With OFR2, we obtain for GdTaO₄ (gadolinium tantalate) in P2/c, monoclinic a maximum site-projected spin moment of 6.649 Bohr magnetons.

With LDA, we obtain for Li₂BaSiTe₃Se in Cm, monoclinic a CBM effective mass of 0.33 mₑ.

With PBEsol, we obtain for TeSeO₆ in R32, rhombohedral (2/2 superlattice) (remark: doubtful) a low-frequency dielectric constant of 20.6.

With MACE-MPA-0 (machine-learned potential), we obtain for BaGa₂O₄ (barium gallate) in Ama2, orthorhombic a G_Hill of 32.93 GPa, a Young's modulus E in the Hill approximation of 85.69 GPa, a maximum phonon frequency at Γ (simulation cell) of 739.5 cm^-1, a polycrystalline Poisson's ratio ν (Hill average) of 0.301, a longitudinal acoustic velocity (polycrystalline average) of 4.867 km/s and an aggregate shear-wave velocity VS of 2.595 km/s.

Calculations on Ni₄Co₄As₃P in I4mm, tetragonal with vdW-DF2 yield a ΔEf of -0.11 eV per atom.

Calculations on Cs3RbTe4 in Pm with PBEsol yield a CBM effective mass of 0.92 mₑ.

With PBEsol+DMFT, we obtain for D03 Fe₃Ge ((110) plane strained biaxially by +2%) a largest lasting magnetic moment of any d shell in the paramagnetic regime of 2.418 Bohr magnetons and a highest instantaneous on-site magnetic moment of the d electrons of 2.657 Bohr magnetons.

With PET-MAD-S 1.6 (machine-learned potential), we obtain for Zn3Cd2S2Te3 in Cm a bulk modulus B0 of 50 GPa.

With rVV10, we obtain for Bi₃SbO₄F₄ in Cm, monoclinic (remark: doubtful) a mh* (harmonic average over directions) of 6.952 mₑ.

Calculations on Mg2Al2Se5 in P-3m1 with r2SCAN+D3(BJ) yield a ΔEf of -1.21 eV per atom.

Calculations on AgCo₇ in Fm3̄m, cubic with EAM (force field) yield a bulk modulus B0 of 159 GPa.

With PET-OMat-S (machine-learned potential), we obtain for Ga₃N₂As in Imm2, orthorhombic a maximum phonon frequency at Γ (simulation cell) of 564.6 cm^-1.

Calculations on EuIr2Ge2 in Fmmm with r²SCAN yield a net magnetic moment μ of 1.39 μB per atom.

Calculations on Ba4N2HI in R-3m (+2.25% uniaxial strain along [0001]) with r²SCAN yield a calculated VBM–CBM gap of 1.44 eV.

Calculations on SmSb₂O₄Br in P4/mmm, tetragonal with PBEsol yield a volume of 16.2 Å³/atom.

Calculations on rocksalt rubidium iodide in Fm3̄m, cubic with PBEsol yield a polycrystalline Poisson's ratio ν (Hill average) of 0.294, a longitudinal acoustic velocity (polycrystalline average) of 2.236 km/s, an aggregate shear-wave velocity VS of 1.208 km/s and an elastic-constant Debye temperature TD of 110.0 K. Experimentally, it has a Poisson's ratio of 0.309 (298.15 K), a longitudinal speed of sound of 2.245 km/s (298 K), a transverse speed of sound of 1.2 km/s (at 298 K) and a Debye temperature of 103 K (0 K).

With r²SCAN, we obtain for Ga₃CuMg₃Ge₂ in P6̄2m, hexagonal a bulk resistivity at room temperature of 17.9 μΩ-cm.

With PBEsol, we obtain for Sn₂Ge₃C in Imm2, orthorhombic (remark: without LO-TO splitting) a highest Γ-point phonon frequency of 619 cm^-1.

With SCAN, we obtain for Nb₃Ta₂HfC₆ in P4mm, tetragonal a density of states within about 0.4 eV of the Fermi energy of 0.325 states/eV per atom.

With PET-OMat-S (machine-learned potential), we obtain for Ba₃Na₃AsSb₂ in P6̄2m, hexagonal a volume of 34.6 Å³/atom.

Calculations on Al₃PdTi₂ in R3̄m, rhombohedral with PBEsol yield a net magnetic moment μ of 0.22 μB per atom.

With PBEsol+SOC, we obtain for NbMnSc₂O₇ in Cm, monoclinic a maximum site-projected spin moment of 3.454 Bohr magnetons and a maximum absolute m_orb over all atomic sites of 0.017 Bohr magnetons.

Calculations on galena (PbS) in Fm-3m (+0.5% uniaxial strain along [110]) with HSE06 yield a lowest Γ-point phonon frequency excluding acoustic modes (imaginary reported as negative) of 25.15 cm^-1.

With HSE06+BSE, we obtain for Zr2GeTiO8 in I-4 (on the lattice of Zr2GeSiO8) an Eb (lowest direct exciton) of 0.675 eV, an optical gap (lowest bright exciton) of 4.669 eV and a n_BSE(589 nm) of 2.300.

With PBEsol, we obtain for RhGe₂ in Pnnm, orthorhombic a volume of 16.6 Å³/atom.

With PBEsol, we obtain for Al₄Ta₂Sc in I4/mmm, tetragonal a ΔEf of -0.34 eV per atom.

Calculations on La₂S₃ (lanthanum sulfide) in R3̄, rhombohedral (lattice fixed to that of Lu₂S₃) with RS-DDH yield a calculated VBM–CBM gap of 3.11 eV. When unstrained La2S3 (phase not stated) is measured, the band gap is 2.8 eV.

Calculations on GaInBSb₃ in Cc, monoclinic with PET-MAD-S 1.6 (machine-learned potential) yield a ΔEf of 0.04 eV per atom.

Calculations on Cs2RbWF6 in Fm-3m with r2SCAN+D3(BJ) yield a ΔEf of -2.58 eV per atom.

Calculations on CaH2CdO2Cl2 in P3m1 with BEEF-vdW yield a G_Hill of 11.98 GPa, a Young's modulus E in the Hill approximation of 31.23 GPa, an elastic tensor component C11 of 73.58 GPa, an elastic tensor component C12 of 30.91 GPa and an elastic tensor component C13 of 15.74 GPa.

Calculations on In4AlPAs4 in R3m (-2% uniaxial strain along [11-20]) with PET-OMat-S (machine-learned potential) yield a lowest Γ-point phonon frequency excluding acoustic modes (imaginary reported as negative) of 32.95 cm^-1.

With r²SCAN, we obtain for Ba₂AlNbO₆ (barium aluminum niobate) in Fm3̄m, cubic (uniaxially strained by +2% along [111]) an energy difference ΔE with respect to the unstrained lattice of 4.998 meV atom⁻¹ and an axial stress under uniaxial loading (tensile positive) of 6.255 GPa.